crystal  space group  case  functional  remark  ε<sub>s</sub>  expt.
double perovskite Cs2AgAsCl6  Fm-3m  on the lattice of Cs2AgSbCl6  GGA-PBEsol  -  27.4  -
RbAgC<sub>2</sub>  #131  -  GGA-PBEsol  -  6.6  -
orthorhombic CaTiO3  Pnma  -  GGA-PBEsol  -  506.1  static permittivity = 165 (perovskite, ceramic, 298 K, 0 to 10 MHz)
La<sub>2</sub>Pd<sub>2</sub>O<sub>7</sub>  #227  -  GGA-PBEsol  doubtful  19.6  -
La<sub>2</sub>Se<sub>2</sub>HF  #187  -  GGA-PBEsol  -  16.3  -
KB2SbO6  R-3  -  GGA-PBEsol  -  6.7  -
ordered Al<sub>0.5</sub>Ga<sub>0.5</sub>N  #156  +2.4% uniaxial strain along [0001]  GGA-PBEsol  -  9.6  -
scheelite-type CaMoO<sub>4</sub>  #88  +2% biaxial strain in the (001) plane, other dimensions held  GGA-PBEsol  -  12.7  unstrained CaMoO4 (I41/a): static permittivity = 10.79
rutile MgF<sub>2</sub>  #136  +3% biaxial strain in the (110) plane  GGA-PBEsol  -  6.1  unstrained MgF2 (P42/mnm): static permittivity = 5.5
InSc<sub>3</sub>O<sub>6</sub>  #8  -  GGA-PBEsol  -  19.4  -
zhangpeishanite (BaFCl)  -  -  GGA-PBEsol  -  8.8  -
ZnAt<sub>2</sub>  #122  -  GGA-PBEsol  -  8.2  -
AgInSe<sub>2</sub>  #84  -  GGA-PBEsol  doubtful: it relaxed to a cell whose proportions differ from the given one's by over 8%  6.9  AgInSe2 (chalcopyrite, I-42d): static permittivity = 10.73 (along c)
BeMg<sub>3</sub>S<sub>2</sub>Se<sub>2</sub>  #160  -  GGA-PBEsol  -  7.5  -
LiCa2AlSe4  I-4  -  GGA-PBEsol  -  7.4  -
C<sub>4</sub>H<sub>10</sub>Cl<sub>2</sub>N<sub>6</sub>O<sub>4</sub>Zn  #14  at 8 GPa  r²SCAN  -  5.7  -
C12H30I4N2  C2/m  at 6 GPa  r²SCAN+D3(BJ)-ATM  -  5.9  -
SrCuSF  P4/nmm  -  GGA-PBEsol  -  12.9  -
ordered Mg<sub>0.5</sub>Zn<sub>0.5</sub>O  #59  -  GGA-PBEsol  -  16.0  -
Mg<sub>2</sub>CuAlSe<sub>4</sub>  #121  -  GGA-PBEsol  -  8.5  -
BaAg<sub>2</sub>SiS<sub>3</sub>Se  #36  -  GGA-PBEsol  doubtful  11.4  -
tetragonal GeS<sub>2</sub>  #122  -  GGA-PBEsol  -  9.2  -
NaAlGeSe<sub>4</sub>  #82  -  GGA-PBEsol  -  9.1  -
ordered Ga<sub>0.8</sub>Al<sub>0.2</sub>P<sub>0.4</sub>As<sub>0.6</sub>  #44  -  GGA-PBEsol  doubtful  14.0  -
SrCl<sub>2</sub>  #58  -  GGA-PBEsol  -  7.3  SrCl2 (Fm-3m): static permittivity = 9.2 (at 3.75 MHz)
α-cristobalite GeO<sub>2</sub>  #92  -  GGA-PBEsol  -  5.7  GeO2 (P42/mnm): static permittivity = 14.5 (single crystal, in the basal plane, infrared reflectance)
YTa<sub>7</sub>O<sub>19</sub>  #188  +0.5% biaxial strain in the (0001) plane  GGA-PBEsol  -  40.1  -
Tl<sub>2</sub>LiAlH<sub>6</sub>  #225  -  GGA-PBEsol  -  62.2  -
K<sub>5</sub>AgO<sub>2</sub>Po  #123  -  GGA-PBEsol  -  7.5  -
Sc<sub>4</sub>AlSiNO<sub>8</sub>  #14  -  GGA-PBEsol  -  19.1  -
RbUO<sub>3</sub>Cl  #11  -  r²SCAN  -  10.1  -
InGaZnO<sub>4</sub>  #160  -  GGA-PBEsol  doubtful  11.3  -